Calculated properties

According to optPBE-vdW, TiCoGe (space group Pnma) has a calculated band gap of 0.00 eV. At the rMS-RPBEl level, K2TiCl5 (space group P4/mmm) shows a net magnetic moment of 0.12 μB per atom. In experiments on CuCoO2 (R-3m), the volume is 10.05 Å³/atom (diffraction). According to DFT-r2SCAN, delafossite CuCoO2 (space group R-3m) has a volume of 9.8 Å³ per atom. According to TM, ZrTiSe2H2Br2 (space group R3m) (superlattice period 1 + 1) (remark: doubtful: it includes the strain energy of another functional's geometry) has a formation energy of -1.16 eV per atom. As measured, HgS (F-43m) has a C11 of 81.3 GPa (β, 300 K), a C12 of 62.2 GPa (β, 300 K) and a C44 of 26.4 GPa (β, 300 K). According to DFT (LDA), β-HgS (space group F-43m) has a shear modulus (Hill average) of 15.95 GPa, a Young's modulus (Hill average) of 44.31 GPa, an elastic constant C11 of 77.81 GPa, an elastic constant C12 of 61.26 GPa, an elastic constant C44 of 24.69 GPa and a Poisson's ratio (Hill average) of 0.389. At the PET-OMAD-S (machine-learned potential) level, MgCdTeSe (space group P4mm) (2 + 2 superlattice) shows a volume of 24.1 Å³ per atom. According to DFT-PBEsol, Be8CoIrAl2 (space group P-4m2) (1 + 1 superlattice) (remark: doubtful) has a mean electron effective mass of 0.22 electron masses. According to DFT-HSE06, CaCo2SiGe (space group I4mm) has a calculated band gap of 0.00 eV. At the SG4 level, Sn3Ge3S2Se2Te2 (space group Pmn21) (superlattice period 2 + 2) (remark: doubtful: it relaxed to a cell whose proportions differ from the given one's by over 8%) shows a formation energy of -0.27 eV per atom. At the PET-OMat-S (machine-learned potential) level, Fe3CoPdPt (space group P2/m) (1 + 1 superlattice) shows a shear modulus (Hill average) of 69.29 GPa, a Young's modulus (Hill average) of 184.7 GPa, a Poisson's ratio (Hill average) of 0.333, a longitudinal speed of sound in a polycrystal of 4.990 km/s, a transverse speed of sound in a polycrystal of 2.496 km/s and an elastic Debye temperature of 353.3 K. According to DFT-r2SCAN, ZrTiTa2V4Ge4 (space group Pmm2) (2 + 2 superlattice) has a volume of 15.5 Å³ per atom. At the AM05 level, Nb5Pd (space group P4/mmm) shows a reflectance at 589 nm of 65.48 %, a refractive index at 589 nm of 2.862, an extinction coefficient at 589 nm of 4.271, a refractive index at 193 nm of 0.825 and an extinction coefficient at 193 nm of 2.733. According to SevenNet-0 (machine-learned potential), NbIrCo2 (space group Ama2) has an elastic Debye temperature of 283.4 K. According to r2SCAN+rVV10, an atomically thin sheet of CrSCl (bilayer, 180° twist, Cl on top of Cl) has a lattice constant a of 3.420 Å, a mean distance to the nearest neighbour of 2.379 Å, a height between the outermost atoms of 8.595 Å and a spacing of the two layers' centres of 5.861 Å. According to PBEsol+DMFT, CrZrTaC3 (space group Imm2) has a calculated band gap of 0.00 eV. At the DFT-PBEsol level, GdYAl4 (space group F-43m) (1 + 1 superlattice) shows a net magnetic moment of 1.27 μB per atom.